Sn4SbAs3 in No. 221
functional: PBEsol
remark: doubtful
density of states within about 0.4 eV of the Fermi energy: 0.382 states/eV per atom
Voigt–Reuss–Hill shear modulus: 33.78 GPa
polycrystalline Young's modulus (Hill): 87.30 GPa
Poisson's ratio (Hill): 0.292
longitudinal wave velocity of the polycrystalline aggregate: 4.079 km s⁻¹
polycrystalline shear wave velocity: 2.210 km s⁻¹

PdPt3 in No. 221
functional: PBEsol
remark: doubtful
density of states within about 0.4 eV of the Fermi energy: 1.497 states/eV per atom

ZnCu in No. 166
functional: PBEsol
density of states within about 0.4 eV of the Fermi energy: 0.245 states/eV per atom
max. Γ phonon freq. (computed cell): 212.8 1/cm

NiRh3Al4 in No. 229
functional: PBEsol
density of states within about 0.4 eV of the Fermi energy: 0.439 states/eV per atom
Voigt–Reuss–Hill shear modulus: 48.77 GPa
polycrystalline Young's modulus (Hill): 135.4 GPa
max. Γ phonon freq. (computed cell): 358.7 1/cm
alloy formation enthalpy from the Pm-3m parent compounds NiAl and RhAl: 34.94 meV/atom
Poisson's ratio (Hill): 0.388

L10 PdPt in P4/mmm
functional: PBE
density of states within about 0.4 eV of the Fermi energy: 1.583 states/eV per atom
mixing energy relative to Pd and Pt in the Fm-3m structure: -25.04 meV/atom

CuS2 in No. 205
functional: vdW-DF-cx
density of states within about 0.4 eV of the Fermi energy: 0.488 states/eV per atom

SnW3O8 in No. 71
functional: PBE
density of states within about 0.4 eV of the Fermi energy: 0.446 states/eV per atom

delta-HfN
functional: revPBE
density of states within about 0.4 eV of the Fermi energy: 0.297 states/eV per atom

ZrTa3C4 in No. 221
functional: PBE
density of states within about 0.4 eV of the Fermi energy: 0.305 states/eV per atom

IrPd3 in No. 221
functional: revPBE
density of states within about 0.4 eV of the Fermi energy: 1.535 states/eV per atom
mixing energy relative to Pd and Ir in the Fm-3m structure: 150.0 meV/atom

AlB2-type ZrB2 in No. 191
functional: PBEsol
density of states within about 0.4 eV of the Fermi energy: 0.100 states/eV per atom
Voigt–Reuss–Hill shear modulus: 243.0 GPa
polycrystalline Young's modulus (Hill): 551.0 GPa
elastic modulus C11: 586.7 GPa
elastic modulus C12: 56.99 GPa
elastic modulus C13: 129.2 GPa
experiment: shear modulus 220 GPa (ceramic, >95% dense), Young's modulus 526 GPa (single crystal, 300 K, rectangular parallelepiped resonance), C11 568 GPa (hexagonal), C12 56.9 GPa (single crystal, 300 K), C13 120.5 GPa (single crystal, 300 K)

AlB2-type MgB2 in P6/mmm
functional: PBEsol
density of states within about 0.4 eV of the Fermi energy: 0.227 states/eV per atom
Voigt–Reuss–Hill shear modulus: 125.5 GPa
polycrystalline Young's modulus (Hill): 295.9 GPa
elastic modulus C11: 437.5 GPa
elastic modulus C13: 33.65 GPa
elastic modulus C33: 278.9 GPa
experiment: shear modulus 115.6 GPa (polycrystal, 295 K, resonant ultrasound spectroscopy), Young's modulus 273.5 GPa (ceramic, resonant ultrasound spectroscopy)

B2 RuAl
functional: PBEsol
density of states within about 0.4 eV of the Fermi energy: 0.729 states/eV per atom
ħω_p (directional average): 7.858 eV
orientation-averaged ρλ product: 5.536 10⁻¹⁶ Ω m²

TaMo2B6 in No. 166
functional: rSCAN
density of states within about 0.4 eV of the Fermi energy: 0.343 states/eV per atom

LaPd2Pb in P4/mmm
functional: optB88-vdW
density of states within about 0.4 eV of the Fermi energy: 0.580 states/eV per atom
max. Γ phonon freq. (computed cell): 119.6 1/cm

fcc Ir in Fm-3m
functional: PBEsol
density of states within about 0.4 eV of the Fermi energy: 0.942 states/eV per atom
Voigt–Reuss–Hill shear modulus: 243.1 GPa
polycrystalline Young's modulus (Hill): 604.2 GPa
elastic modulus C11: 649.1 GPa
elastic modulus C44: 283.3 GPa
max. Γ phonon freq. (computed cell): 192.5 1/cm
experiment: shear modulus 210 GPa (fcc), Young's modulus 528 GPa, C11 580 GPa (single crystal, 300 K), C44 256 GPa (fcc, 298 K)

MgPbSe2 in P4/mmm
functional: PBE
density of states within about 0.4 eV of the Fermi energy: 0.041 states/eV per atom

W
functional: PBEsol
density of states within about 0.4 eV of the Fermi energy: 0.470 states/eV per atom
ħω_p (directional average): 7.830 eV
orientation-averaged ρλ product: 7.878 10⁻¹⁶ Ω m²
experiment: plasma energy 6.2 eV (295 K, Drude fit); W (Im-3m): product of resistivity and mean free path 10.1 10⁻¹⁶ Ω m² (film, by Fuchs' model, Fuchs-Sondheimer fit of resistivity against thickness)

MgTiB4 in No. 47
functional: PBEsol
density of states within about 0.4 eV of the Fermi energy: 0.266 states/eV per atom
Voigt–Reuss–Hill shear modulus: 191.9 GPa
polycrystalline Young's modulus (Hill): 437.9 GPa
max. Γ phonon freq. (computed cell): 879.3 1/cm
alloy formation enthalpy from the P6/mmm parent compounds MgB2 and TiB2: 67.00 meV/atom
Poisson's ratio (Hill): 0.141

AlB2-type ScB2
functional: r2SCAN
density of states within about 0.4 eV of the Fermi energy: 0.264 states/eV per atom

AlB2-type VB2
functional: LDA
density of states within about 0.4 eV of the Fermi energy: 0.377 states/eV per atom

AlB2-type TiB2
functional: PBE
density of states within about 0.4 eV of the Fermi energy: 0.129 states/eV per atom
Voigt–Reuss–Hill shear modulus: 256.4 GPa
polycrystalline Young's modulus (Hill): 575.9 GPa
elastic modulus C11: 652.6 GPa
elastic modulus C12: 68.82 GPa
elastic modulus C13: 104.9 GPa
experiment: shear modulus 259 GPa (hexagonal, average shear modulus), Young's modulus 530 GPa (powder, reinforcement particulate), C11 690 GPa (hexagonal, single crystal, 298 K), C12 56.5 GPa (single crystal, 300 K, rectangular parallelepiped resonance), C13 95.25 GPa (single crystal, 300 K)

ZrTiC2 in No. 123
functional: WC
density of states within about 0.4 eV of the Fermi energy: 0.169 states/eV per atom

ScAl2In in P4/mmm
functional: PBEsol
density of states within about 0.4 eV of the Fermi energy: 0.359 states/eV per atom
Voigt–Reuss–Hill shear modulus: 57.56 GPa
polycrystalline Young's modulus (Hill): 140.4 GPa
max. Γ phonon freq. (computed cell): 302.8 1/cm
alloy formation enthalpy from the Pm-3m parent compounds ScAl3 and ScIn3: 44.94 meV/atom
Poisson's ratio (Hill): 0.220

Ca3Ag in No. 221
functional: PW91
remark: doubtful
density of states within about 0.4 eV of the Fermi energy: 0.940 states/eV per atom

ZrScCo4Si4 in No. 65
functional: vdW-DF
density of states within about 0.4 eV of the Fermi energy: 0.653 states/eV per atom

HfTi in No. 123
functional: PBEsol
density of states within about 0.4 eV of the Fermi energy: 1.563 states/eV per atom
max. Γ phonon freq. (computed cell): 195.8 1/cm
mixing energy relative to Hf and Ti in the Fm-3m structure: 26.98 meV/atom

Pt3Al in No. 140, lattice parameters set to Pt3Ga values
functional: LDA
density of states within about 0.4 eV of the Fermi energy: 0.529 states/eV per atom

Ti2CN in P4/mmm
functional: PBEsol
density of states within about 0.4 eV of the Fermi energy: 0.309 states/eV per atom
Voigt–Reuss–Hill shear modulus: 209.6 GPa
polycrystalline Young's modulus (Hill): 504.7 GPa
max. Γ phonon freq. (computed cell): 619.5 1/cm
alloy formation enthalpy from the Fm-3m parent compounds TiC and TiN: -34.91 meV/atom
Poisson's ratio (Hill): 0.204
experiment: Ti2CN (alloy, Fm-3m): Young's modulus 430 GPa (sound velocity), Poisson's ratio 0.17 (sound velocity)

ScAu in No. 166
functional: LDA
density of states within about 0.4 eV of the Fermi energy: 0.862 states/eV per atom

AlB2-type NbB2 in No. 191
functional: RPBE
density of states within about 0.4 eV of the Fermi energy: 0.325 states/eV per atom

ZrInN2 in No. 123
functional: PBE
density of states within about 0.4 eV of the Fermi energy: 0.299 states/eV per atom
alloy formation enthalpy from the Fm-3m parent compounds ZrN and InN: 171.3 meV/atom